Computed values

With PET-MAD-S 1.6 (machine-learned potential), we obtain for InAlGaAs$_3$ [Cm, monoclinic] a shear modulus (Hill average) of 34.71 GPa, a Young's modulus (Hill average) of 87.97 GPa, a Poisson's ratio (Hill average) of 0.267, a Vickers hardness (empirical estimate) of 5.241 GPa, a longitudinal speed of sound in a polycrystal of 4.725 km/s and a transverse speed of sound in a polycrystal of 2.663 km/s.

Calculations on CuSbF$_4$ [Cmmm, orthorhombic] with LAK (remark: doubtful: it includes the strain energy of another functional's geometry) yield an energy of formation of -2.02 eV per atom.

Calculations on Au$_3$In$_5$Sn$_3$Sb [Amm2, orthorhombic] (under biaxial strain of +1.5% in the (001) plane) with PBE yield a computed band gap of 0.00 eV.

Calculations on hexagonal tungsten carbide (external pressure of 8 GPa) with PBE yield a lattice constant a of 2.901 Å, a lattice constant c of 2.832 Å, a density of 15.75 g/cm³, a mean distance to the nearest neighbour of 2.193 Å, a shortest distance from C to its first shell of neighbours of 2.193 Å and a longest distance from C to its first shell of neighbours of 2.193 Å. Experimentally, WC (P-6m2) at ambient pressure has a density of 15.77 g/cm³ (X-ray). Experimentally, WC (hexagonal WC, P-6m2) at ambient pressure has a = 2.906, c = 2.837 Å (ceramic, X-ray diffraction).

With PW91, we obtain for BaPbZr$_2$O$_6$ [Pmm2, orthorhombic] (under biaxial strain of +3% in the (001) plane) (remark: doubtful) a mean electron mass of 1.01 electron masses.

With PBE, we obtain for AlIn [P-6m2] (remark: without LO-TO splitting) a top optical phonon of 191 cm⁻¹.

With PBE, we obtain for Ta$_2$NbVO$_{10}$ [Pmm2, orthorhombic] a mean electron mass of 0.81 electron masses.

With r2SCAN, we obtain for Al$_2$GeSiO$_7$ [Cm, monoclinic] (remark: doubtful) a hole mass (harmonic mean over directions) of 1.963 m_e.

With PET-OMat-S (machine-learned potential), we obtain for SnGe$_5$Si$_2$ [P3m1, trigonal] a volume of 24.3 Å³ per atom.

Calculations on molybdenum mononitride (MoN) [P6$_3$/mmc, hexagonal] (under biaxial strain of +3% in the (0001) plane) with PBE yield a volume of 10.5 Å³ per atom. Experiment gives unstrained MoN (P63mc) a volume of 10.01 Å³/atom (diffraction).

Calculations on GeSi$_5$N$_8$ [Pm, monoclinic] (under biaxial strain of +0.75% in the (001) plane) with HSE06@PBE yield a computed smallest direct gap of 5.530 eV.

With PBEsol, we obtain for antifluorite K2Se [Fm-3m] a lattice constant a of 7.619 Å, a density of 2.361 g/cm³, a mean distance to the nearest neighbour of 3.299 Å, a shortest distance from Se to its first shell of neighbours of 3.299 Å and a longest distance from Se to its first shell of neighbours of 3.299 Å. When it is measured, a = 7.68 Å (fluorite, X-ray diffraction) and the density is 2.29 g/cm³ (cubic, 298 K).

With PBEsol, we obtain for TiMoN$_2$ [P$\bar{6}$m2, hexagonal] (under biaxial strain of -3% in the (10$\bar{1}$0) plane) a volume of 9.2 Å³ per atom.

Calculations on indium niobate (InNbO$_4$) [P$\bar{4}$m2, tetragonal] (external pressure of 4 GPa) with LDA (remark: doubtful) yield a mean electron mass of 0.67 electron masses.

Calculations on TaNb$_2$C$_3$ [Immm, orthorhombic] (uniaxially strained by -2.25% along [001], zero transverse strain) with r2SCAN yield a mean distance to the nearest neighbour of 2.209 Å, a shortest distance from Ta to its first shell of neighbours of 2.199 Å and a longest distance from Ta to its first shell of neighbours of 2.239 Å.

With PBE, we obtain for half-Heusler titanium cobalt antimonide a Poisson's ratio (Hill average) of 0.275, a longitudinal speed of sound in a polycrystal of 5.707 km/s, a transverse speed of sound in a polycrystal of 3.180 km/s and an elastic Debye temperature of 409.7 K. In the lab, it shows a longitudinal speed of sound of 5.691 km/s (half-Heusler, ceramic), a transverse speed of sound of 3.237 km/s and a Debye temperature of 416 K (polycrystal, from elastic constants, from speeds of sound).

Calculations on Pd$_2$AuBi [Fm$\bar{3}$m, cubic] with LDA yield a volume of 17.3 Å³ per atom.

With MACE-MPA-0 (machine-learned potential), we obtain for HgInS2 [P63/mmc] (remark: without LO-TO splitting) a top optical phonon of 220 cm⁻¹.

With GW (G0W0 from PBEsol), we obtain for TiSnO$_4$ [Pnc2, orthorhombic] (ε_[010] = -2.4%, uniaxial) a computed band gap of 4.18 eV.

With PBE, we obtain for AlGaNAs [Pmm2] a density of states within about 0.2 eV of the Fermi level of 0.171 states/eV per atom, a mean Fermi velocity of 4.879 10⁵ m/s, a Drude plasma energy (mean over directions) of 2.832 eV and a resistivity times mean free path, ρλ (mean over directions) of 32.51 10⁻¹⁶ Ω m².

Calculations on WMoS$_3$Se [P3m1, trigonal] (under biaxial strain of -1% in the (0001) plane) with HSE06@PBE yield a computed smallest direct gap of 1.972 eV.

Calculations on t-zirconium dioxide with PET-OMat-S+D3(BJ) (machine-learned potential) yield an elastic constant C44 of 33.81 GPa, a Poisson's ratio (Hill average) of 0.318, a longitudinal speed of sound in a polycrystal of 6.817 km/s, a transverse speed of sound in a polycrystal of 3.523 km/s and an elastic Debye temperature of 523.1 K. Measurements on it find a Poisson's ratio of 0.32 (tetragonal, ceramic). Measurements on ZrO2 (phase not stated) find a longitudinal speed of sound of 7020 m/s (ceramic, sample density 5.70 g/cm3) and a transverse speed of sound of 3660 m/s (ceramic, sample density 5.70 g/cm3).

With PBE0@PBE, we obtain for cubic barium zirconate (ε_[001] = +2.4%, uniaxial) a computed smallest direct gap of 5.922 eV. Experiment gives unstrained BaZrO3 (cubic perovskite, Pm-3m) a smallest direct gap of 5.3 eV (Γ-Γ).

With PBE, we obtain for BaNi$_2$AsSb [I4mm, tetragonal] (ε_[001] = +3%, uniaxial) a density of states within about 0.2 eV of the Fermi level of 0.722 states/eV per atom, an energy relative to the unstrained cell of 2.481 meV/atom and a uniaxial stress, positive in tension of 1.029 GPa.